CsCl-type LuRh; r2SCAN+rVV10; width of the hyperbolic range of photon energy 0.00 eV; chroma C* 29; lightness L* 77; redness a* -5; yellowness b* 29; least plasma energy over polarisations 5.05 eV
tetragonal hafnium silicon telluride (space group P4/nmm); DFT (PBEsol); formation energy -0.77 eV per atom
rhombohedral Na$_2$Li$_2$SrP$_2$ (space group R$\bar{3}$m); G₀W₀@r2SCAN (with r2SCAN's spin-orbit coupling added); theoretical least direct gap by G0W0 with spin-orbit coupling 2.39 eV; theoretical excess of the least direct gap over the band gap by G0W0 with spin-orbit coupling 0.14 eV
tetragonal SrPdN (space group P4$_2$/mmc); r2SCAN meta-GGA; density 6.15 g/cm³; cohesive energy 4.16 eV/atom; states at Fermi level 0.397 per eV per atom
γ-silver sulfide iodide; r2SCAN meta-GGA; largest coupling k² of a plate's longitudinal thickness vibration 1.1 %; largest longitudinal piezoelectric strain coefficient d 11.1 pC/N; largest longitudinal piezoelectric stress coefficient 0.30 C/m²; largest longitudinal piezoelectric voltage coefficient g 85.3 mV m/N; hydrostatic piezoelectric coefficient 4.0 pC/N; largest piezoelectric shear coefficient of any cut 22.2 pC/N
Tl2MnVCl6 (space group Fm-3m); r2SCAN+rVV10; formation energy -1.52 eV per atom
orthorhombic LiCl$_3$ (space group Pnma); r2SCAN meta-GGA; reflectance at 58.4 nm by TDDFT 7.0 %; reflectance at 30.4 nm by TDDFT 0.23 %; depth of absorption at 58.4 nm by TDDFT 11.9 nm; depth of absorption at 30.4 nm by TDDFT 354.4 nm; depth of absorption at 30.4 nm over that at 58.4 nm 29.9
orthorhombic Zn$_2$Al$_3$Sb$_3$Se$_2$ (space group Imm2); DD-r2SCANH with spin-orbit coupling; excess of the least direct gap over the band gap by DD-r2SCANH 0.00 eV
cubic Li$_2$TlIn (space group Fm$\bar{3}$m); DFT (PBEsol); logarithmic mean energy of the phonons that couple 8.0 meV; London penetration depth without defects 31 nm; coherence length without defects 503 nm; spread of the superconducting gap over the Fermi surface 26 %; product of λ and the phonons' mean square energy 157 meV²
monoclinic K$_3$AuC$_{14}$ (space group P2); DFT (PBEsol); volume 19.2 Å³ per atom
monoclinic BSCl (space group P2$_1$/c); r2SCAN+rVV10; highest vibration at Γ, without the longitudinal shift 807 cm⁻¹; strongest Raman line between 120 and 400 cm⁻¹ 371 cm⁻¹; scattering efficiency of the strongest Raman line between 120 and 400 cm⁻¹ 188.9 10⁻⁹ per cm and steradian; scattering efficiency of all the Raman lines between 120 and 400 cm⁻¹, longitudinal ones aside 404.3 10⁻⁹ per cm and steradian; share of the strongest Raman line between 120 and 400 cm⁻¹ in the spectrum's area 21 %
orthorhombic Cr$_4$AlB$_4$ (space group Immm); r2SCAN meta-GGA; formation energy -0.42 eV per atom
Sr2MgAs2 (space group Cmc21); the Wannier-Mott model (on r2SCAN's masses and permittivity); radius of the exciton by the Wannier-Mott model 26.2 Å; binding energy of the exciton by the Wannier-Mott model 0.037 eV
tetragonal TiSn$_2$O$_4$ (space group P4$_2$/mbc); HSE06 hybrid DFT; theoretical least direct gap 1.99 eV; vs experiment: optical gap = 1.5 eV (roughly, the onset of the photovoltage, at an unstated temperature, by surface photovoltage spectroscopy, on a powder)
tetragonal LiAg$_2$VO$_4$ (space group I$\bar{4}$2m); r2SCAN meta-GGA; volume 13.2 Å³ per atom
half-Heusler ZrIrAs; r2SCAN+rVV10; volume 19.0 Å³ per atom
TlF (space group I41/amd); HSE06 hybrid DFT; theoretical band gap 3.24 eV
rhombohedral barium azide (space group R$\bar{3}$m); HSE06 hybrid DFT; volume 18.4 Å³ per atom
orthorhombic silicon dichloride (space group Cmcm); r2SCAN+D4; formation energy -1.15 eV per atom
BaGe (space group Cmcm); r2SCAN+rVV10; density 5.38 g/cm³; cohesive energy 3.89 eV/atom; states at Fermi level 0.238 per eV per atom
trigonal CaMg$_2$Br$_6$ (space group P$\bar{3}$1m); HSE06 hybrid DFT; theoretical band gap 5.50 eV
orthorhombic Li$_2$CdSiS$_4$ (space group Pmn2$_1$); r2SCAN meta-GGA; magnetic moment 0.00 μB per atom
triclinic CsHf(OH)$_5$ (space group P$\bar{1}$); at 0 K, the Pockels tensor; largest clamped Pockels coefficient r 0.00 pm/V; largest clamped n³r over the permittivity along the field 0.00 pm/V; clamped n³r in the best direction 0.0 pm/V
orthorhombic Sn$_2$SeS (space group Pmn2$_1$); r2SCAN meta-GGA; electron effective mass 0.19 electron masses
trigonal KBa$_2$Au$_3$ (space group P$\bar{3}$m1); DFT (PBE); volume 32.2 Å³ per atom
orthorhombic HgInGaSe$_2$ (space group Pmn2$_1$); r2SCAN+rVV10; density 6.39 g/cm³; energy above competing phases 59 meV/atom; cohesive energy 2.84 eV/atom
LiPdTl2 (space group Fm-3m); PBEsol with the coupling to phonons, with spin-orbit coupling; Sommerfeld coefficient γ, with spin-orbit coupling 4.85 mJ/(mol K²)
rhombohedral K$_6$HCl$_3$ (space group R3m); r2SCAN, from the optical spectrum; plasma energy of the free electrons 2.11 eV
orthorhombic ThAlH$_2$ (space group Cmcm); r2SCAN+rVV10; volume 13.5 Å³ per atom
triclinic Cs$_2$Ni(NO$_3$)$_4$ (space group P$\bar{1}$); r2SCAN+U, an upper bound; depth of the polar well 0.0 meV per atom; barrier to reversing the polarisation 0.0 meV per atom
tetragonal NbGeSb (space group P4/nmm); phonons alone in PBEsol, at 300 K; mean free path of electrons at 300 K 13.3 nm
tetragonal Zr$_2$Au (space group I4/mmm); r2SCAN meta-GGA; magnetic moment 0.00 μB per atom